DFT results

compound; symmetry; method; volume [Å³/atom]; expt.
B3As2Sb; P3m1; PET-OMAD-S+D3(BJ) (machine-learned potential); 14.6; -
Ga2AlAu3Te6; No. 8; GGA-PBEsol; 30.2; -
In2GaP3; P1; GGA-PBEsol; 23.5; -
carbon; No. 166; rev-vdW-DF2; 8.9; C (Fd-3m): volume = 5.67 Å³/atom (diffraction)
AlN; F-43m; WC; 10.5; AlN (P63mc): volume = 10.43 Å³/atom (diffraction)
Al4Ga3PAs6; No. 8; GGA-PBE; 23.2; -
ordered In0.4Ga0.6P; No. 160; PET-OMat-S (machine-learned potential); 23.1; -
SnTi3O8; No. 21; GGA-PBE; 12.4; -
Al4In4AsN7; No. 156; PET-OMat-S (machine-learned potential); 14.6; -
As; Cmce; PBE+D3; 23.4; volume = 22.13 Å³/atom (diffraction)
HFeSe2; Pnnm; PET-OMat-S (machine-learned potential); 14.1; -
Sc3BSn; No. 166; GGA-PBEsol; 19.5; Sc3BSn (Pm-3m): volume = 19.10 Å³/atom (diffraction)